Computed values

Compound  Symmetry  System  Method  Remark  Volume [A^3/atom]  experimental value
KBaHgBi  F4̄3m, cubic  -  PET-MAD-S 1.6 (machine-learned potential)  -  37.7  -
InGa₂NAs₂  Imm2, orthorhombic  -  GGA-PBEsol  -  19.9  -
V₃W₂C₂N₃  R3m, rhombohedral  -  r²SCAN  -  9.4  -
Au₅SnSb  P4/mmm, tetragonal  -  GGA-PBEsol  -  20.1  -
Gd2Li2In  P4/mbm  -  GGA-PBEsol  -  23.2  -
Ta₅VCr₂  I4/mmm, tetragonal  -  HSE  -  15.8  -
Pt₂ZnSi₂  C2/m, monoclinic  -  r²SCAN  -  16.1  -
Fe₂Sn  P3̄m1, trigonal  -  HSE  -  15.7  Fe2Sn (P63/mmc): volume = 13.45 Å³/atom (diffraction)
Nb3WCo8Al4  Pm-3m  -  MACE-MPA-0 (machine-learned potential)  -  12.9  -
ScAl₂  P6/mmm, hexagonal  -  MACE-MPA-0 (machine-learned potential)  -  18.3  -
K₂PdCu₂Cl₈  C2/m, monoclinic  -  GGA-PBEsol  -  23.9  -
Pd₂CuSn  P4/mmm, tetragonal  -  rev-vdW-DF2  -  15.5  -
Fe5Sn2Si  Cmmm  -  GGA-PBEsol  not the ground state  12.5  -
In₂Ga₂BAs₅  Cm, monoclinic  -1% axial strain in the [100] direction  r²SCAN  -  22.6  -
AgH  P6₃mc, hexagonal  -  PBEsol+D3(BJ)  -  10.3  -
ScNiAl₂  Cmcm, orthorhombic  +3.6% axial strain in the [100] direction  GGA-PBEsol  -  15.8  -
ScIn₃AlN₅  Imm2, orthorhombic  (001)-plane biaxial strain: +2%  MACE-MPA-0 (machine-learned potential)  -  14.7  -
ZrMo₃Se₆Te₂  P3m1, trigonal  -  rev-vdW-DF2  -  22.3  -
Hg₂Cd₆S₇Se  P3m1, trigonal  (112̄0)-plane biaxial strain: +1%  r²SCAN  -  26.3  -
La₃Ni₂Sn₇  Cmmm, orthorhombic  -1.6% axial strain in the [010] direction  SevenNet-0 (machine-learned potential)  -  24.9  -
BaPb₂Te₃  P3̄m1, trigonal  -  MACE-MPA-0 (machine-learned potential)  -  38.3  -
Sr₂TeSe₂  I4/mmm, tetragonal  -  AM05  -  30.3  -
Nd₂InGa  P4/mmm, tetragonal  -  r²SCAN  -  27.9  -
Na₂AlF₆  P3̄m1, trigonal  pressure: 15 GPa  GGA-PBEsol  -  9.3  -